Task: estimate the SevenNet-l3i5 (machine-learned potential) result for SnGe4Se4Te (space group R3m) (-1.5% biaxial strain in the (0001) plane).
Answer: mean atomic volume 25.6 Å3/atom

Task: estimate the r²SCAN+D3(BJ)-ATM result for Sc4Rh4Te3S (space group P-43m).
Answer: mean atomic volume 19.6 Å3/atom

Task: estimate the MACE-MPA-0 (machine-learned potential) result for BeCdGeS3O (space group P1) (+2% biaxial strain in the (010) plane).
Answer: mean atomic volume 19.5 Å3/atom

Task: estimate the LAK result for TiTa2AlC2 (space group P63/mmc).
Answer: mean atomic volume 13.2 Å3/atom

Task: estimate the r²SCAN-L result for monocalcium aluminate (space group P21/m).
Answer: mean atomic volume 10.3 Å3/atom
As measured, CaAl2O4 (P21/c) has a volume of 12.73 Å³/atom (diffraction).

Task: estimate the HSE12s result for Pt3PdSi2 (space group C222).
Answer: mean atomic volume 15.2 Å3/atom

Task: estimate the optB88-vdW result for NbGaBr6 (space group R-3).
Answer: mean atomic volume 30.9 Å3/atom

Task: estimate the r²SCAN+rVV10 result for BaGe2I6 (space group R-3m).
Answer: mean atomic volume 40.0 Å3/atom

Task: estimate the r²SCAN result for Al3N2As (space group I-4m2).
Answer: mean atomic volume 13.7 Å3/atom

Q: What does PET-MAD-S 1.6+D3(BJ) (machine-learned potential) give for sodium diselenide (space group R3m)?
A: The mean atomic volume is 24.7 Å3/atom.

Q: What does HSE give for LaY3O6 (space group Cm)?
A: The mean atomic volume is 14.2 Å3/atom.

Task: estimate the r²SCAN+D3(BJ) result for trilithium phosphate (space group P-3m1).
Answer: mean atomic volume 9.7 Å3/atom
In experiments on Li3PO4 (Pnma), the volume is 9.85 Å³/atom (diffraction).